Calculated properties

trigonal InAlPBi (space group P3m1) (at the lattice parameters of InAlPSb) was studied in r2SCAN, where its bulk modulus equals 66 GPa.
magnesioferrite (magnesium ferrite) was studied in PET-OMat-S (machine-learned potential) (remark: not the ground state), where its bulk modulus equals 155 GPa. In experiments on it, the bulk modulus is 170.5 GPa (spinel, 300 K, powder XRD equation of state).
Within Stillinger-Weber (force field), rhombohedral Zn3Hg4Se2Te5 (space group R3m) is found to have a bulk modulus of 49 GPa.
rhombohedral Na4KI5 (sodium potassium iodide) (space group R-3m) was studied in SevenNet-0 (machine-learned potential), where its bulk modulus equals 15 GPa.